PET-OMat-S (machine-learned potential) gives Hf2N5Ti2Zr in Imm2 a volume of 11.0 Å³/atom.
MACE-MPA-0+D3(BJ) (machine-learned potential) predicts that HfZrS4 in C2/m has a volume of 21.8 Å³/atom.
MACE-MPA-0 (machine-learned potential) predicts that BaO9SnSr2Zr2 in Cmmm has a volume of 14.7 Å³/atom.
Experiment gives SSiZr (P4/nmm) a volume of 16.95 Å³/atom (diffraction). PET-MAD-S 1.6 (machine-learned potential) predicts that SSiZr in P4/nmm has a volume of 17.1 Å³/atom.
DFT (LDA) gives MoSeTe in Cm a volume of 22.3 Å³/atom.
PET-OMat-S (machine-learned potential) gives HfZrVTiO8 in Cmm2 a volume of 11.7 Å³/atom.
DFT-PBEsol gives HfN2Zr in P4/mmm a volume of 11.6 Å³/atom.
MACE-MPA-0 (machine-learned potential) predicts that Co2Si2TiV in P2_1/m has a volume of 12.6 Å³/atom.
Experimentally, BiNaO2 (C2/c) has a volume of 15.60 Å³/atom (diffraction). SevenNet-l3i5 (machine-learned potential) predicts that BiNaO2 in C2/c has a volume of 16.0 Å³/atom.
rev-vdW-DF2 predicts that PPbTe3 in R-3 has a volume of 32.9 Å³/atom.
PET-OMat-S (machine-learned potential) gives Mn2HgS3 in Imm2 a volume of 23.7 Å³/atom.
DFT-r2SCAN gives AlGaIn8Sb10 in Cm a volume of 33.9 Å³/atom.
DFT-PBE predicts that Ag2Au2Bi3K8Sb in Cm has a volume of 36.3 Å³/atom.
Experimentally, AgF2 (Pbca) has a volume of 13.59 Å³/atom (diffraction). PBE+D3(BJ) gives α-AgF2 a volume of 14.4 Å³/atom.
PET-MAD-S 1.6 (machine-learned potential) gives Br10ClIRb12 in C2/m a volume of 35.7 Å³/atom.
DFT-PBEsol predicts that Ga2InN6Sc2Y in Cm has a volume of 11.4 Å³/atom.